compound, symmetry, theory, remark, average volume per atom [A^3/atom], measured
ThCr2Si2-type BaPd2As2, "I4/mmm, No. 139", BLYP, -, 24, -
L12 LuPt3, "Pm-3m, No. 221", HSE06 hybrid DFT, -, 17, volume = 16.33 Å³/atom (diffraction)
CdI2-type TiCl2, P-3m1, r2SCANh, -, 24, -
BaV2O5(SeO3), Pnma, DFT (PBEsol), -, 14, "volume = 14.02 Å³/atom (296 K, diffraction)"
ZnB12O14(OH)10, "P21/c, No. 14", HSEsol, -, 9, "volume = 8.94 Å³/atom (296 K, diffraction)"
α-ThSi2-type LaSi2, I41/amd, revPBE+D3, -, 21, -
NiPS3, C2/m, BLYP, it relaxed far from the starting structure, 39, -
C14 TiCr2, P63/mmc, optB88-vdW, -, 13, volume = 14.05 Å³/atom (diffraction)
Nowotny–Juza lithium zinc phosphide, -, SCAN, -, 15, volume = 16.08 Å³/atom (diffraction)
SiI4 (tetraiodosilane), "Pa-3, No. 205", LAK, -, 45, volume = 42.98 Å³/atom (diffraction)
HfAu3, "Pmmn, No. 59", "PET-OMATPES (a learned potential that was trained on r2SCAN), at its own relaxed structure and not DFT's", -, 18, -
tetragonal TlSe, I4/mcm, r2SCAN0, -, 29, volume = 28.02 Å³/atom (diffraction)